We ran GGA-PBE on Pb2TiRuO6 (P4/mmm) and found that its density of states N(E) averaged over approximately EF ± 0.2 eV is 0.362 states/eV per atom, its spin polarization near the Fermi level is 21.01 % and its largest local spin magnetic moment μ_spin is 0.422 μB.

We ran GGA-PBE on ordered In0.75Ga0.25N (R3m) and found that its calculated band gap is 0.00 eV.

We ran GGA-PBEsol on GaAl5P6 (Cm) (under uniaxial strain of -2.4% in the [010] direction) and found that its me* is 0.33 m₀.

When Ge2Sb2S5 (Cm) (-2% biaxial strain in the (001) plane) is calculated with MACE-MPA-0 (machine-learned potential), the volume per atom is 24.6 A^3/atom.

We ran GGA-PBE on BiRuFe2O6 (R3) (strained +3.6% in shear between [0001] and [1-100]) and found that its total magnetic moment per atom is 0.10 μ_B/atom.

We ran GGA-PBEsol on sodalite-type magnesium monoxide and found that its energy difference ΔE with respect to the P63/mmc phase is 134.2 meV atom⁻¹.

We ran PBE+U on Gd2LaNi13C2 (P6/mmm) and found that its lattice constant a is 5.034 Å and its cell parameter along the c axis is 10.71 Å.

We ran LDA on TiTaWCo9 (P3m1) and found that its calculated band gap is 0.00 eV.

When TiGe2 (titanium digermanide) (I4/mmm) is calculated with PW91, the calculated band gap is 0.00 eV. When TiGe2 (Fddd) is measured, the band gap is 0 eV (metallic, no gap).

We ran revPBE on HfSnO4 (P-4m2) (remark: doubtful: it includes the strain energy of another functional's geometry) and found that its E_form is -2.26 eV per atom.

We ran optB88-vdW on ordered BaSi1.5Ge0.5 (Imm2) (under uniaxial strain of +1.5% in the [010] direction) and found that its density of states N(E) averaged over approximately EF ± 0.2 eV is 0.328 states/eV per atom, its strain energy is 1.021 meV atom⁻¹ and its σ_uniaxial (tensile > 0) is 0.811 GPa.

When PbSrTi2O6 (P-6m2) is calculated with GGA-PBEsol, the volume per atom is 13.2 A^3/atom.

We ran rev-vdW-DF2 on t-tellurium and found that its energy difference ΔE with respect to the Pm-3m phase is -27.77 meV atom⁻¹.

When ordered Cd0.5Zn0.5Se (P63mc) ((0001) plane strained biaxially by +1.5%) is calculated with PET-OMat-S (machine-learned potential), the strain energy is 3.336 meV atom⁻¹ and the average in-plane normal stress (+ tensile, − compressive) is 1.301 GPa.

When Si2GeO6 (C2) (under uniaxial strain of -0.5% in the [010] direction) is calculated with rigid-ion Morse (force field), the volume per atom is 13.7 A^3/atom.

When CsW2N6 (Fd-3m) (pressure: 2.5 GPa) is calculated with GGA-PBE, the lattice constant a is 10.65 Å, the ρ_calc is 6.432 g/cm3, the mean nearest-neighbor separation is 2.133 Å, the shortest W nearest-neighbour distance is 1.975 Å, the distance from tungsten to the furthest atom in its first coordination sphere is 1.975 Å and the ΔV/V0 is -2.706 %.

We ran GGA-PBEsol on a free-standing 2D crystal of Hf3S4Se2 (ε_biax = +0.75% in plane) and found that its calculated lowest direct bandgap is 1.141 eV.

When Li6CTe (P-6m2) is calculated with r²SCAN, the E_form is -0.20 eV per atom.

When Pd3Cu (I4/mmm) is calculated with GGA-PBEsol (remark: without LO-TO splitting), the highest optical phonon frequency at Γ is 234 cm⁻¹.

When Nb2O5 (diniobium pentoxide) (Pmmn) (-3% equibiaxial strain in (010), other strain components zero) is calculated with GGA-PBE, the calculated lowest direct bandgap is 2.578 eV. As measured, unstrained Nb2O5 (orthorhombic, Pbam) has a band gap of 3.5 eV.

When 2H-zinc monosulfide is calculated with GGA-PBEsol, the bulk modulus B is 79 GPa. In the lab, it shows a bulk modulus of 76 GPa (single crystal).

When Zn2NBr (Pnma) ((100) plane strained biaxially by -2.4%) is calculated with GGA-PBE, the strain energy is 6.631 meV atom⁻¹ and the average in-plane normal stress (+ tensile, − compressive) is -2.415 GPa.

We ran SevenNet-0 (machine-learned potential) on Hf2Ru2AsP (P-6) and found that its bulk modulus B is 200 GPa.

We ran BLYP on Co3NiPt4 (Im-3m) (remark: doubtful: it includes the strain energy of another functional's geometry) and found that its E_form is 0.07 eV per atom.

We ran SevenNet-0 (machine-learned potential) on LaBiLu2O6 (P-3m1) and found that its bulk modulus B is 136 GPa.

When InPNi2O6 (R3) is calculated with GGA-PBEsol (remark: without LO-TO splitting), the highest optical phonon frequency at Γ is 721 cm⁻¹.

When HfW2Mo3N6 (P-3m1) is calculated with GGA-PBEsol, the volume per atom is 10.1 A^3/atom.

We ran LAK on Pb3SnS4 (P4/mmm) ((110) plane strained biaxially by +0.8%) and found that its volume per atom is 28.1 A^3/atom.

When PbZrO3 (lead(II) zirconate) (Amm2) is calculated with GGA-PBE, the lattice constant a is 4.153 Å, the b-axis lattice constant is 5.914 Å, the cell parameter along the c axis is 6.067 Å, the ρ_calc is 7.720 g/cm3 and the mean nearest-neighbor separation is 2.104 Å. Experiment gives it a = 4.134, b = 5.89, c = 5.897 Å (diffraction, on the paper's own axes). Experiment gives PbZrO3 (Pbam) a density of 8.3 g/cm³.

We ran GGA-PBE on Fe5Ni (Cmmm) and found that its density of states N(E) averaged over approximately EF ± 0.2 eV is 0.940 states/eV per atom, its spin polarization near the Fermi level is -42.67 % and its largest local spin magnetic moment μ_spin is 2.707 μB.

When cubic indium monophosphide (F-43m) is calculated with rSCAN, the hole conductivity effective mass (directional harmonic mean) is 0.163 m₀. In experiments on it, the hole mass is 0.4 m_e (298 K).

When SnZrTi2O8 (P-4m2) is calculated with MACE-MPA-0 (machine-learned potential), the E_form is -2.77 eV per atom.